Computed values

## NiAs-type BaO in P63/mmc, La on Ba's site
HSE results
remark: further charges may be stable
E(1+/0) - E_VBM: 3.79 eV
E_CBM - E(1+/0): 0.02 eV

## Al2CaSiO6 in Cc, point defect Li_Ca
r²SCAN with HSE06 band edges results
remark: further charges may be stable
E(0/1-) - E_VBM: 2.00 eV
E_CBM - E(0/1-): 4.64 eV

## NbS8P2 in Cmce
r²SCAN+rVV10 results
energy of exfoliation: 10.5 meV/Å²
E_exfol/atom: 56 meV atom⁻¹
ionisation energy I of the free-standing layer: 5.63 eV
E_vac − E_CBM (monolayer): 3.97 eV

## Al7BN8 in Cm, B on Al's site, site 2a at 0.52 0 0.0
HSE results
zero-phonon line for electron capture in charge state +1: 4.19 eV
E_rel (e⁻ capture at q = +1): 1.18 eV
average vibrational quantum for electron capture by a centre of charge +1: 78 meV
lower bound to the Huang-Rhys S factor for electron capture at a centre in charge state +1: 15.1
classical energy barrier to non-radiative electron capture by the defect in charge state +1: 1.93 eV
luminescence band maximum for radiative capture of an electron by the defect with charge +1: 3.02 eV

## Sc2Te in Pnma, (101) facet, top layer Sc, then Sc, Te, Sc, Te and Sc
r²SCAN results
outward displacement of the outermost Sc atoms relative to the slab centre: -0.04 Å

## UScS4 in C2/m
r²SCAN+rVV10 results
absolute value of the spin moment μ_S at the U site (SOC included): 1.07 μB

## Ba2B4Se13 in P21/c, I on Se's site, site 4e at 0.46 0.23 0.94
r²SCAN with HSE06 band edges results
number of unpaired spins in charge state +1: 0.00
number of unpaired spins in charge state 0: 1
number of unpaired spins in charge state -1: 0.00

## SnYF7 in P21/c, (001) facet, top layer F, then F, F (out of SnF), Sn (out of SnF) and 2 F, from the bulk band edges
r²SCAN results
ionization potential (IP): 11.3 eV

## Ca2CrN3 in P-1, (001) surface, ending in N over Ca, from the bulk band edges
HSE results
E_vac − E_CBM: 2.6 eV

## Tl4S3 in P21/c, (010) surface, ending in half a plane of Tl over S
r²SCAN+rVV10 results
average surface stress (f_xx + f_yy)/2 (positive in tension): 0.3 N/m

## o-silicon diphosphide in Pbam, point defect H_i
HSE results
E(1+/1-) - E_VBM: 1.40 eV
E_CBM - E(1+/1-): 0.47 eV

## InLa3S6 in P21212
r²SCAN results
volume: 24 Å³/atom
experiment: volume 24.05 Å³/atom (diffraction)

## Zn2Ge3O8 in C2/m, (111) facet, top layer O, then GeO, from the bulk band edges
HSE results
E_vac − E_CBM: 4.2 eV

## Na2AuSb in Cmcm, interstitial Na, in the growth that favours it most
r²SCAN+rVV10 with HSE06 band edges results
energy of formation for net charge +1 with the electron chemical potential at the VBM: 0.35 eV
energy of formation for net charge 0 with the electron chemical potential at the VBM: 1.01 eV

## D022 tantalum trialuminide, interchange of one Al atom and one Ta atom, charge: 0
r²SCAN results
formation energy of a close antisite pair: 3.62 eV

## 2H-WSe2 in P63/mmc, Ru on W's site
DD-RSH-CAM results
zero-phonon line for electron capture in charge state +1: 1.03 eV
E_rel (e⁻ capture at q = +1): 0.16 eV
average vibrational quantum for electron capture by a centre of charge +1: 16 meV
lower bound to the Huang-Rhys S factor for electron capture at a centre in charge state +1: 9.6
classical energy barrier to non-radiative electron capture by the defect in charge state +1: 1.22 eV
luminescence band maximum for radiative capture of an electron by the defect with charge +1: 0.87 eV

## La2ScAlO6 in P21/c, Eu on La's site
r²SCAN with HSE06 band edges results
E(0/1-) - E_VBM: 3.00 eV
E_CBM - E(0/1-): 2.91 eV

## La2Al2Ge3 in C2/m, (010) surface, ending in La2Al2Ge3 over La2Al2Ge3
r²SCAN results
E_surf: 1.0 J/m2

## InMg2N in P63/mmc, (10-10) facet, top layer In (out of Mg2In), then 2 Mg (out of Mg2In) and 2 N
r²SCAN results
electron work function: 3.5 eV

## Bi3AcS6 in P21/m, point defect Bi_S, site 2e, (x, y, z) = (0.1, 0.25, 0.93), μ limit with the lowest defect E_form
r²SCAN+rVV10 with HSE06 band edges results
remark: further charges may be stable
defect formation energy E^f for a mid-gap Fermi level: 1.43 eV

## CdBeGe2P4 in I-4, point defect Ge_Be
HSE results
remark: further charges may be stable
E(2+/1+) - E_VBM: 1.05 eV
E_CBM - E(2+/1+): 0.67 eV
E(1+/0) - E_VBM: 1.32 eV
E_CBM - E(1+/0): 0.40 eV

## CuNi in P63/mmc, interchange of one Cu atom and one Ni atom, charge: 0
r²SCAN results
formation energy of a close antisite pair: 0.09 eV

## Al3Au2PtZrHf2 in Amm2, (102) facet, top layer 2 Au, then 2 Hf and, on the other side, top layer PtAl, then Zr
r²SCAN results
mean surface energy γ: 1.83 J/m2
isotropic part of the mean tensile surface stress: 2.2 N/m

## zinc-blende GaAs in F-43m, In on Ga's site next to Se on As's site
r²SCAN results
pairing energy for In_Ga⁰ + Se_As¹⁺ → (In_Ga–Se_As)¹⁺ (positive if bound): 0.09 eV

## tellurium dioxide in P-1
HSE results
computed monolayer bandgap E_g: 4.08 eV

## AgSrP in P63/mmc, point defect H_i
r²SCAN with HSE06 band edges results
remark: further charges may be stable
E(1+/1-) - E_VBM: 0.05 eV
E_CBM - E(1+/1-): 0.83 eV

## rhombohedral yttrium oxyfluoride in R-3m, diffusion of interstitial Ni, q=0
r²SCAN results
migration barrier within the (0 0 1) plane: 0.79 eV
activation barrier for 3D migration (upper bound): 1.32 eV

## DyRbS2 in R-3m, point defect F_S, under the most favorable growth conditions for the defect
r²SCAN+rVV10 with HSE06 band edges results
energy of formation for net charge +1 with the electron chemical potential at the VBM: -1.87 eV
energy of formation for net charge 0 with the electron chemical potential at the VBM: 1.26 eV

## Sn2Al2Sr3 in Immm, (101) facet, top layer Al, then Al and, on the other side, top layer Sr, then Sn
r²SCAN results
mean surface energy γ: 0.87 J/m2
isotropic part of the mean tensile surface stress: 0.7 N/m

## ordered Cd0.5Zn0.5O in Pna21, (010) facet, top layer O, then CdZn
r²SCAN results
outward displacement of the outermost O atoms relative to the slab centre: -0.01 Å

## Gd7O12 in R-3, neutral point defect V_Gd, under Gd-rich growth conditions, 3a site at x = 0, y = 0, z = 0
r²SCAN results
formation energy of the unrelaxed defect: 13.58 eV
total moment difference (final − initial): -8 μB

## ZnC4O4·2H2O in C2/c, neutral point defect V_Zn, Zn-rich
r²SCAN results
formation energy of the unrelaxed defect: 8.27 eV
total moment difference (final − initial): 2 μB